Computed values

rhombohedral Mg4PdZn2 (R-3m, #166) | DFT-r2SCAN | calculated band-gap energy: 0.00 eV
trigonal Zn3SiGe2C3S3 (P31m, #157) | DFT-PBEsol | volume per atom: 14.6 Å³/atom
monoclinic MnPd5 (C2/m, #12) | DFT-HSE06 (remark: not the ground state) | calculated band-gap energy: 0.00 eV
tetragonal Mg2AuSn (P4/mmm, #123), Ag_Au defect, 1/8 substitution | MS1 (remark: doubtful: it includes the strain energy of another functional's geometry) | energy of substitution: 0.81 eV
rhombohedral Ta3TiVC5 (R3m, #160), Hf_Ta defect (site 3 of 3), 1/12 substitution | rev-vdW-DF2 (remark: doubtful: it includes the strain energy of another functional's geometry) | energy of substitution: -0.78 eV
InSbTe2 (P21/m), sheet, 2 layers | HISS | calculated band-gap energy: 0.00 eV
hexagonal Ni3Al (P63/mmc, #194), V_Ni⁰ defect, 24-atom simulation cell, Ni-rich chemical potentials | DFT-HSE06 (remark: doubtful: it includes the strain energy of another functional's geometry) | defect formation enthalpy ΔH_f: 1.39 eV
CdSnO3 (P21/m), (010) surface, 11.4 Å film | DFT-HSE06 | calculated band-gap energy: 2.27 eV [experiment: bulk CdSnO3 (Pnma): band gap 3.0 eV (powder)]
hexagonal Ti4SiC2Sb (P-6m2, #187), (11-20) surface, 6.2-Å-thick slab | r2SCAN+SOC | average DOS within approximately ±0.2 eV of the Fermi level: 0.560 states/eV per atom
alpha-BiFeO3, Na_Fe defect, 1/8 substitution | r2SCAN+rVV10 | energy of substitution: 1.76 eV
wolframite-type MgWO4 (P2/c, #13) | vdW-DF-cx | calculated maximum gap around the Fermi energy: 3.376 eV | calculated HOMO-LUMO energy gap ΔE_HL: 3.376 eV [experiment: band gap 4.95 eV (77 K, excitation threshold of thermally stimulated luminescence)]
NbW6Mo (Cmmm), Cr substituting for W (site 2 of 3), 1 in 24 | DFT-r2SCAN | energy of substitution: 0.66 eV
hexagonal ordered PdIn0.5Ga0.5 (P63/mmc, #194), (11-20) surface, 8.3-Å-thick slab | optPBE-vdW (remark: doubtful: it includes the strain energy of another functional's geometry) | surface energy γ: 1.14 J/m^2
orthorhombic Ta5Ru6Ni (Immm, #71), (001) surface, 19.1-Å-thick slab | DFT-PBEsol | WF: 4.78 eV
Ca4MgAg5 (P4/mmm), Sr substituting for Ca (8-fold site), 1 in 16 | r2SCAN+SOC (remark: doubtful: it includes the strain energy of another functional's geometry) | energy of substitution: 0.20 eV
monoclinic HfO2, (110) surface, 3.6-Å-thick slab | DFT (LDA) (remark: doubtful: it includes the strain energy of another functional's geometry) | surface energy γ: 1.41 J/m^2
RuCo2Ni2Al5 (P4mm), (110) surface, 6.2 Å film | MACE-MPA-0 (machine-learned potential) | surface energy γ: 1.85 J/m^2
hexagonal ZrWN2 (P-6m2, #187), Bi_Zr defect, 1/8 substitution | vdW-DF2 | average DOS within approximately ±0.4 eV of the Fermi level: 0.430 states/eV per atom
TiNb3C2N2 (I4/mmm), Hf substituting for Nb (next to 2 C and 4 N), 1 in 12 | r2SCAN+SOC | average DOS within approximately ±0.4 eV of the Fermi level: 0.391 states/eV per atom
hexagonal ordered TiW0.5Mo0.5Te4 (P-6m2, #187), V_Mo⁰ defect, 48-atom cell, μ_i = μ_i(pure element) | vdW-DF-cx (remark: doubtful: it includes the strain energy of another functional's geometry) | defect formation enthalpy ΔH_f: 3.06 eV
tetragonal AgGa6Sn (P4/mmm, #123) | r2SCAN+rVV10 | average DOS within approximately ±0.4 eV of the Fermi level: 0.373 states/eV per atom
Magnéli phase Ti8O15, F_O defect (site 14 of 15), 1/30 substitution | DFT-r2SCAN | average DOS within approximately ±0.4 eV of the Fermi level: 0.408 states/eV per atom | degree of spin polarisation around E_F: 49.77 % | net spin magnetization integrated over the cell: 4.99 μB | max. atomic spin moment m_s: 0.423 μB
hexagonal Y3CuSiS7 (P63, #173), Br_S defect (site 2 of 3), 1/14 substitution | DFT-HSE06 | calculated maximum gap around the Fermi energy: 2.655 eV | calculated HOMO-LUMO energy gap ΔE_HL: 0.000 eV
monoclinic FeCr2Se4 (C2/m, #12) | DFT-PBEsol | formation enthalpy: -0.38 eV per atom